First-principles data

DFT (r2SCAN) run on La1 Pt1 Si1 [I4_1md] finished: shear modulus = 39 GPa, Young's modulus = 105 GPa
DFT (r2SCAN) run on TiCo2Sn2 [P-3m1] finished: shear modulus = 76 GPa, Young's modulus = 194 GPa
DFT (PBE) run on Os3 Ta1 [Pm-3m] finished: shear modulus = 169.1 GPa, Young's modulus = 434 GPa
DFT (r2SCAN) run on C1 In1 V2 [P6_3/mmc] finished: shear modulus = 112 GPa, Young's modulus = 274 GPa
DFT (r2SCAN) run on TaNiIr2 [Cmcm] finished: shear modulus = 133 GPa, Young's modulus = 349 GPa
DFT (r2SCAN) run on alpha-TiAu finished: shear modulus = 69 GPa, Young's modulus = 179 GPa
r²SCAN+rVV10 run on lithium cyanate [Cm] finished: shear modulus = 18.5 GPa, Young's modulus = 48.3 GPa
DFT (r2SCAN) run on LiTcPt2 [P-6m2] finished: shear modulus = 73 GPa, Young's modulus = 190 GPa
DFT (r2SCAN) run on Mg1 Pd1 Sc1 [P-62m] finished: shear modulus = 16 GPa, Young's modulus = 44 GPa
r²SCAN+rVV10 run on CsSb [P212121] finished: shear modulus = 5 GPa, Young's modulus = 14 GPa
DFT (r2SCAN) run on thorium monotelluride [P-6m2] finished: shear modulus = 40 GPa, Young's modulus = 102 GPa
DFT (r2SCAN) run on chromium diboride [P6_3/mmc] finished: shear modulus = 133 GPa, Young's modulus = 345 GPa [experimental value: CrB2 (P6/mmm): shear modulus = 175 GPa (single crystal, 300 K, rectangular parallelepiped resonance), Young's modulus = 540 GPa]
DFT (r2SCAN) run on B1 Hf2 Rh4 Ru2 [I4/mmm] finished: shear modulus = 128 GPa, Young's modulus = 329 GPa
DFT (r2SCAN) run on H1 In1 Lu2 [I-4m2] finished: shear modulus = 40.7 GPa, Young's modulus = 102 GPa
DFT (r2SCAN) run on Pd3 Pt3 Si1 Sn2 [P-62m] finished: shear modulus = 49.6 GPa, Young's modulus = 136 GPa
DFT (r2SCAN) run on Ni2 Si2 Ti1 V1 [Pmn2_1] finished: shear modulus = 106 GPa, Young's modulus = 268 GPa
r²SCAN+rVV10 run on uranyl dibromide [Pnma] finished: shear modulus = 18 GPa, Young's modulus = 46 GPa
DFT (r2SCAN) run on In1 Pt2 Y1 [Fm-3m] finished: shear modulus = 22 GPa, Young's modulus = 63 GPa
DFT (r2SCAN) run on Ca5 Mn3 O24 Tc8 [R3] finished: shear modulus = 77 GPa, Young's modulus = 203 GPa
DFT (r2SCAN) run on Be3 Cr1 [P6_3/mmc] finished: shear modulus = 115 GPa, Young's modulus = 264 GPa
r²SCAN+rVV10 run on molybdic anhydride [P6_3/m] finished: shear modulus = 30 GPa, Young's modulus = 73 GPa
DFT (r2SCAN) run on B6 Cr2 U1 [Immm] finished: shear modulus = 224 GPa, Young's modulus = 517 GPa
DFT (r2SCAN) run on Ba1 F4 Pd1 [I4/mcm] finished: shear modulus = 14 GPa, Young's modulus = 38 GPa
r²SCAN+rVV10 run on RbNa3Pd2C4 [P21/m] finished: shear modulus = 19.3 GPa, Young's modulus = 50.8 GPa